NiRu in R-3m (ε_biax = +2% in the (0001) plane) was studied in LAK, where its average volume per atom equals 13 Å^3/atom. Within r2SCAN meta-GGA, HfMo4N6Zr in P312 (ε_biax = -1% in the (0001) plane) is found to have a DOS near EF (about ±0.4 eV) of 0.295 states/eV per atom, an elastic strain energy of 4.163 meV atom⁻¹ and an average in-plane stress (tensile positive) of -6.393 GPa. Within rigid-ion Morse (force field), O6Si2Ti in C2 (ε_biax = +1% in the (100) plane) is found to have an elastic strain energy of 0.466 meV atom⁻¹ and an average in-plane stress (tensile positive) of 0.493 GPa. Within HSE06@PBE, BaSr2Sn3O9 in P-3m1 is found to have a computed Eg of 3.0 eV. Within r2SCAN meta-GGA, Ge2O6W in C222 is found to have a DOS near EF (about ±0.2 eV) of 0.189 states/eV per atom. Zn3SSe2 in P-3m1 was studied in DFT-LDA, where its formation energy per atom equals -0.5 eV atom⁻¹. Experimentally, unstrained SnSe2 (P-3m1) has a volume of 25.64 Å³/atom (diffraction). 1T-tin diselenide in P-3m1 (uniaxial strain ε = +2.25% along [11-20]) was studied in r2SCAN+rVV10, where its average volume per atom equals 27 Å^3/atom. AlAsGa5P5 in Cm (ε_biax = +1% in the (001) plane, all other strains zero) was studied in GFN1-xTB (tight binding), where its elastic strain energy equals 2.087 meV atom⁻¹ and its average in-plane stress (tensile positive) equals 1.387 GPa. Measurements on Cs2SiF6 (Fm-3m) find a highest zone-centre phonon of 723 cm⁻¹ (powder, infrared absorption in Nujol mull). cesium fluorosilicate in Fm-3m was studied in r2SCAN meta-GGA (remark: without LO-TO splitting), where its highest phonon wavenumber at q = 0 (without LO–TO splitting) equals 719 1/cm. Cd2BeS2Se in P3m1 was studied in DFT (PBE), where its formation energy per atom equals -0.6 eV atom⁻¹. AlAs2Y in P4/mmm (keeping the ScAlAs2 lattice) was studied in PET-OMat-S (machine-learned potential), where its B0 equals 113 GPa. As measured, CdTi (P4/nmm) has a volume of 18.88 Å³/atom (diffraction). Within r2SCAN meta-GGA, CdTi in P4/nmm is found to have an average volume per atom of 19 Å^3/atom.